wurtzite indium monoarsenide (space group P6_3mc) / PBEsol+D3(BJ) (remark: without LO-TO splitting) / ω_max(Γ) 224 cm⁻¹; vs experiment: InAs (P63mc): highest zone-centre phonon = 217.2 cm⁻¹ (nanostructure, 78 K, Raman scattering)
AgCuAl (space group Imm2), +3% uniaxial strain along [001] / MACE-MPA-0 (machine-learned potential) / atomic volume 14.7 Å³ per atom
VCr2MoN4 (space group Pmm2) / PBEsol / atomic volume 8.5 Å³ per atom
Zr3N (space group R-3c), -2.25% biaxial strain in the (0001) plane, other dimensions held / LDA (VWN) / total density of states (TDOS) at EF 0.850 states/eV per atom
HfSnS4 (space group P-4m2) / PBE / atomic volume 21.9 Å³ per atom
SnPbGeSiO8 (space group P2) / PBE / formation enthalpy -1.55 eV/atom
MnFe7 (space group P2/m), +2% biaxial strain in the (001) plane / MEAM (force field) / strain energy Es 8.894 meV/atom / average in-plane stress (tensile positive) 5.866 GPa
AlSb (space group F-43m) / LDA / calculated minimum vertical band gap 1.539 eV; vs experiment: smallest direct gap = 2.22 eV (300 K)
In2GaAs3 (space group I-4m2) / PET-MAD-S 1.6 (machine-learned potential) / arithmetic mean of the Voigt and Reuss shear moduli 29.91 GPa / Hill Young's modulus EH 76.42 GPa / C11 101.0 GPa / C12 24.85 GPa / C13 44.43 GPa / C33 85.97 GPa
Ca3BAsO3 (space group P63/mmc) / MACE-MPA-0 (machine-learned potential) / lowest zone-center optical phonon frequency (negative if imaginary) 68.87 cm⁻¹
TaSiAs (space group P4/nmm) / r2SCAN / atomic volume 16.1 Å³ per atom; vs experiment: volume = 16.03 Å³/atom (diffraction)
MnIn4 (space group Im-3m) / LDA / DOS near EF (about ±0.4 eV) 0.373 states/eV per atom / largest atomic spin magnetic moment 1.511 Bohr magnetons
BiSbS3 (space group Immm), at 6 GPa / r2SCAN+D3(BJ) / atomic volume 22.1 Å³ per atom
Pb4Nb2O9 (space group P-3m1) / PBE / atomic volume 16.4 Å³ per atom
AuIn (space group Pm-3m) / PET-OMat-S (machine-learned potential) / energy relative to the Cmmm phase 13.80 meV/atom
Hf2CoNi3Si4 (space group C222) / PBE / unit cell dimension a 5.292 Å / cell length b 9.702 Å / c lattice constant 5.290 Å / mass per unit volume 8.611 g/cm^3 / average nearest-neighbor distance ⟨dNN⟩ 2.381 Å